Simulation summary

GGA-PBEsol run on monoclinic PtSrBaCl [P21/m, no. 11] finished: lowest zone-centre optic mode frequency (negative when imaginary) = 49.99 cm⁻¹
GGA-PBEsol run on rhombohedral Al2GaIn2Sb5 [R3m, no. 160], under an applied pressure of 2 GPa (remark: without LO-TO splitting) finished: maximum zone-center phonon frequency (no LO-TO splitting) = 327 cm⁻¹
SevenNet-0 (machine-learned potential) run on InAl3P2Sb2 [Cm], +1% biaxial strain in the (001) plane finished: atomic volume = 27 A^3/atom
GGA-PBEsol run on cubic GaCuRhTi [F-43m, no. 216], at the lattice parameters of TiRhCuSn finished: lowest zone-centre optic mode frequency (negative when imaginary) = 59.95 cm⁻¹
WC run on tetragonal YMgNO [P4/mmm, no. 123] finished: atomic volume = 13 A^3/atom
PET-OMAD-S (machine-learned potential) run on Y2CuAgSn [Amm2] finished: Voigt–Reuss–Hill shear modulus = 35.96 GPa, Young's modulus E in the Hill approximation = 93.11 GPa, Poisson's ratio νH in the Hill approximation = 0.295, longitudinal acoustic velocity (polycrystalline average) = 4.140 km/s, transverse acoustic velocity vT in polycrystalline form = 2.233 km/s, θD from elastic constants = 266.7 K
r²SCAN run on triclinic ZnLiBO3 [P-1, no. 2] finished: atomic volume = 10 A^3/atom
HSE06 run on orthorhombic Al2Ga2InN5 [Imm2, no. 44] finished: theoretical band gap Eg = 3.0 eV
r²SCAN run on orthorhombic Hf2CaBaO6 [Imm2, no. 44] finished: formation energy from the elements = -3.6 eV/atom
GGA-PBEsol run on tetragonal W2V2CN [I-4m2, no. 119], at the lattice parameters of Ti2W2CN finished: theoretical band gap Eg = 0.0 eV
LDA run on monoclinic Cd2ZnMgS2Se2 [Pm, no. 6] finished: directionally averaged hole effective mass (harmonic mean) = 0.270 m_0, enthalpy of mixing ΔH_mix from the Pm end members MgCd3S2Se2 and MgZn3S2Se2 = 12.49 meV/atom
EV93 run on Sr3CaBr8 [I4/mmm], +3% uniaxial strain along [001], other dimensions held finished: theoretical min. direct gap = 4.700 eV
optB86b-vdW run on NaCl-type cadmium selenide, ε_biax = -1% in the (001) plane finished: atomic volume = 23 A^3/atom [measured: unstrained CdSe (P63mc): volume = 28.05 Å³/atom (diffraction)]
GGA-PBEsol run on tetragonal ZnAg2Sc3 [P4/mmm, no. 123] finished: c33 = 116.8 GPa, c44 = 56.18 GPa, Poisson's ratio νH in the Hill approximation = 0.311, longitudinal acoustic velocity (polycrystalline average) = 4.796 km/s, transverse acoustic velocity vT in polycrystalline form = 2.510 km/s, θD from elastic constants = 314.0 K
HSE06 run on orthorhombic GaAlCaPo4 [I222, no. 23] finished: theoretical density = 6.775 g/cm^3, mean nearest-neighbor separation = 2.842 Å, lattice parameter a = 6.865 Å, b-axis length = 8.310 Å, c = 8.358 Å, ⟨d⟩ from the Ca site to its 8 NNs = 3.506 Å
MACE-MPA-0 (machine-learned potential) run on cubic Sn4Cr [Im-3m, no. 229], at the lattice parameters of CrAl4 (remark: without LO-TO splitting) finished: maximum zone-center phonon frequency (no LO-TO splitting) = 446 cm⁻¹
GGA-PBEsol run on orthorhombic Ag3CuNb6 [Amm2, no. 38] (remark: doubtful: it relaxed to a cell whose proportions differ from the given one's by over 8%) finished: longitudinal acoustic velocity (polycrystalline average) = 5.207 km/s, transverse acoustic velocity vT in polycrystalline form = 2.642 km/s, θD from elastic constants = 344.5 K
r²SCAN run on monoclinic Au2SrGeS2Se2 [C2, no. 5] (remark: doubtful: two programs disagree under PBEsol) finished: conventional unit cell angle β = 129.7 degrees
M06 run on monoclinic Al3InAsSb3 [Cm, no. 8], ε_biax = +1% in the (001) plane finished: theoretical min. direct gap = 1.409 eV
LDA run on Zr3Ti3Te4 [Amm2] (remark: doubtful: it includes the strain energy of another functional's geometry) finished: formation energy from the elements = -0.6 eV/atom
PET-OMat-S (machine-learned potential) run on monoclinic FeV2NbTi2 [C2/m, no. 12], ε_biax = -1.5% in the (100) plane finished: lowest zone-centre optic mode frequency (negative when imaginary) = 111.2 cm⁻¹
HSE06 run on Y3Ni2CuAl3 [P-62m] finished: theoretical band gap Eg = 0.0 eV
HSE06 run on orthorhombic InAlGa2P2Bi2 [Amm2, no. 38] finished: bulk modulus B = 57 GPa
PBEsol+DMFT run on rhombohedral MgNi2La [R-3m, no. 166] finished: theoretical band gap Eg = 0.0 eV